First-principles data

1. Mg4HgS5 (R3m): HSE06 average volume per atom 23.3 Å³ per atom
2. V3Te2 (I4/mmm): r2SCAN average volume per atom 21.0 Å³ per atom
3. Si2BP (P222_1): r²SCAN+rVV10 average volume per atom 15.4 Å³ per atom
4. KCr3O8 (C2/m): HSE06 average volume per atom 15.4 Å³ per atom [observed: volume 14.89 Å³/atom (diffraction)]
5. Zn4Se3S (I-42m): r2SCAN average volume per atom 21.9 Å³ per atom
6. inverse Heusler Mn2RuSi: r2SCAN average volume per atom 12.2 Å³ per atom
7. Y2V2O7 (Fd-3m): r²SCAN+rVV10 average volume per atom 11.3 Å³ per atom
8. MoTe2O7 (P2_1/c): r2SCAN average volume per atom 15.0 Å³ per atom [observed: volume 14.51 Å³/atom (diffraction)]